Computed values

YZnPO (No. 166)
functional: DD-r2SCANH with spin-orbit coupling
computed energy band gap: 2.21 eV

MgIn$_{2}$Se$_{4}$ (No. 166)
functional: a calculation of effective masses (r2SCAN on HSE06+D3's structure, without spin-orbit coupling)
mean hole effective mass m$_{h}$*: 2.40 mₑ
electron DOS mass: 0.14 mₑ
effective electron mass m$_{n}$* in the direction of lowest mass: 0.14 mₑ
heaviest principal electron mass: 0.16 mₑ
energy of the next band above the CBM at the same k-point, relative to the CBM: 1.27 eV
hole DOS mass: 7.66 mₑ

LiYZnN$_{2}$ (No. 156)
functional: r²SCAN
net magnetization: 0.00 μ_B/atom

Ag$_{2}$CeBr$_{6}$ (No. 162)
functional: r2SCAN+rVV10 with independent particles and r2SCAN+rVV10's gap, where absorption reaches 1 per μm
optical absorption edge taken at α = 1 μm⁻¹: 0.77 eV

LiBaF$_{3}$ (No. 221)
functional: r²SCAN
heat of formation: -3.80 eV/atom

Ti(SCN)$_{2}$Cl$_{2}$ (No. 2)
functional: r2SCAN+D4, harmonic
frequency of the lowest-lying optic mode at the Brillouin-zone centre (r²SCAN, imaginary taken as negative): 46 cm-1
highest optical phonon frequency at the Gamma point calculated with r2SCAN without LO/TO splitting: 2082 cm-1
ω$_{min}$ at cell-doubling q-points (r2SCAN, negative if imaginary): 25 cm-1
r²SCAN minimum phonon frequency (negative if imaginary, otherwise set to 0): 0 cm-1
highest r2SCAN phonon frequency: 2156 cm-1
⟨ω$_{ph}$⟩ (r2SCAN): 416 cm-1

MgCN$_{2}$ (No. 166)
functional: G0W0 with the Bethe-Salpeter equation (from r2SCAN)
remark: estimated for the indirect exciton, with the direct one at 6.15 eV
computed optical band gap (G0W0-BSE): 5.64 eV

InAlTe2 (I4/mcm)
functional: HSE
computed energy band gap: 0.20 eV

Y$_{3}$AsS$_{2}$ (No. 71), wavelength: 633, thickness: 200
functional: GGA-PBEsol
absolute reflectance anisotropy between polarizations at 633 nm: 5 points

Nb$_{2}$MoSn (No. 131)
functional: r²SCAN
mean atomic volume: 17.8 Å³ per atom

PrLuO3 (Pnma)
functional: r²SCAN
electronic part of the relative permittivity (ε$_{el}$): 4.32
lowest optical phonon frequency ω$_{opt}$(Γ): 69 cm-1
highest zone-centre vibrational frequency including the LO shift: 639 cm-1
mean wavenumber of the polar vibrational modes: 143 cm-1

β-BaP$_{2}$O$_{6}$
functional: a fit to the RPA's screening (on r2SCAN's bands)
inverse screening length: 1.39 Å⁻¹

MoMnRuRh (No. 99)
functional: r²SCAN
computed energy band gap: 0.00 eV

KIBr$_{2}$Cl$_{2}$ (No. 108)
functional: r2SCAN+rVV10
calculated density: 3.32 g/cm3
energy above the lowest-energy combination of other phases: 2 meV/atom
cohesive energy of the solid: 2.21 eV/atom

Cs$_{9}$Au$_{2}$ (No. 148)
functional: r²SCAN
calculated density: 2.49 g/cm3
cohesive energy of the solid: 1.26 eV/atom
electronic density of states at the Fermi level N(E$_{F}$): 1.135 per eV per atom

Zr(SeO$_{3}$)$_{2}$ (No. 4)
functional: G0W0 with spin-orbit coupling
computed energy band gap: 6.63 eV

In$_{2}$(C$_{2}$O$_{4}$)(SeO$_{3}$)$_{2}$·4H$_{2}$O (No. 2)
functional: r2SCAN+rVV10
maximum zone-center phonon frequency without the nonanalytic correction: 3709 cm-1
wavenumber of the most intense Raman band in the 700–1400 cm⁻¹ region: 860 cm-1
dS/dΩ of the strongest Raman line within 700–1400 cm⁻¹: 77.4 10⁻⁹ per cm and steradian
total Raman efficiency S$_{tot}$ in the 700–1400 cm⁻¹ window without LO lines: 152.7 10⁻⁹ per cm and steradian
area of the most intense Raman band in the 700–1400 cm⁻¹ range as a percentage of the full-spectrum area: 12 %

LiPdSi (No. 216)
functional: r²SCAN
mean atomic volume: 15.5 Å³ per atom

KAgCl2 (P4/mmm), temperature: 300, carriers: holes, doping: 19
functional: AMSET in r2SCAN with spin-orbit coupling
AMSET hole drift mobility at room temperature: 9 cm2/V·s
AMSET-predicted Seebeck coefficient α at n$_{h}$ = 10¹⁹ cm⁻³ and T = 300 K: 352 μV/K
maximum p-type power factor at room temperature from AMSET: 10.5 μW/(cm K²)

SrGa$_{2}$ThO$_{6}$ (No. 146)
functional: r²SCAN
remark: without LO-TO splitting
highest-frequency Γ mode without LO–TO splitting: 725 cm-1

NaGaO$_{2}$ (No. 122)
functional: HSE
mean atomic volume: 13.0 Å³ per atom
measured: NaGaO2 (Pna21): volume 13.12 Å³/atom (diffraction)

Ca4In2N (Cmmm)
functional: r2SCAN+rVV10
spectral width of the hyperbolic region: 0.19 eV
CIELAB chroma: 3
L* value: 74
colour coordinate a*: -1
b* color value (+ yellow, − blue): 3
minimum ħω_p over polarizations: 1.96 eV

MoRe$_{2}$Se$_{4}$ (No. 2)
functional: r2SCAN+rVV10
largest principal effective mass of holes: 1.56 mₑ
separation ΔE between the top valence band and the next lower band at the hole band edge: 0.19 eV
minimum energy separation to the next conduction band for states near the CBM: 0.17 eV
closest approach in energy of the top valence band to the next lower band around the VBM: 0.01 eV

NiSb$_{2}$ (No. 205)
functional: r2SCAN, from the optical spectrum
ω$_{p}$,intra: 2.76 eV

PbBrCl$_{3}$ (No. 2)
functional: DD-RSH-CAM with spin-orbit coupling
computed DD-RSH-CAM minimum direct gap minus fundamental gap: 0.11 eV

Y$_{7}$Ru$_{2}$N$_{4}$ (No. 139)
functional: r2SCAN+rVV10
charge-current spin polarization P$_{j}$ (majority spin positive): 0.0 %
root-mean-square band velocity at E$_{F}$: 5.18 10⁵ m/s
minimum plasma energy ħω_p over all directions: 0.91 eV
ρλ product: 22.5 10⁻¹⁶ Ω m²
ρλ along the best axis: 15.5 10⁻¹⁶ Ω m²
resistivity–mean free path product along the least favorable axis: 212.3 10⁻¹⁶ Ω m²

Li$_{2}$VO$_{3}$ (No. 12)
functional: r2SCAN+U
heat of formation: -2.47 eV/atom

BaCu$_{2}$Ga (No. 166)
functional: r²SCAN
r2SCAN square-wire resistivity ρ (w = 8 nm, T = 300 K): 22.9 micro-ohm cm

Ca5Pb3 (P63/mcm)
functional: r2SCAN, from the optical spectrum
ω$_{p}$,intra: 1.87 eV

ZrSnTe (No. 129)
functional: rev-vdW-DF2
heat of formation: -0.73 eV/atom

PdBiSb (No. 139)
functional: DFT-LDA
heat of formation: -0.17 eV/atom

Sc$_{2}$Sn$_{7}$ (No. 119)
functional: r²SCAN
spectral width of the hyperbolic region: 0.00 eV
CIELAB chroma: 4
L* value: 87
colour coordinate a*: 0.00
b* color value (+ yellow, − blue): 4
minimum ħω_p over polarizations: 2.16 eV